Computed values

chalcopyrite MgSiN₂ / r²SCAN / bulk modulus B0 188 GPa; vs experiment: MgSiN2 (Pna21): bulk modulus 184 GPa (powder)
Li4AgF5 [R-3m] / r2SCAN, quasi-harmonic to first order / mean linear thermal expansion coefficient at 300 K from r2SCAN 35.0 ppm/K / average Grüneisen parameter at 300 K (r2SCAN) 1.98 / thermal pressure coefficient αK_T at 300 K calculated with r²SCAN 7.48 MPa/K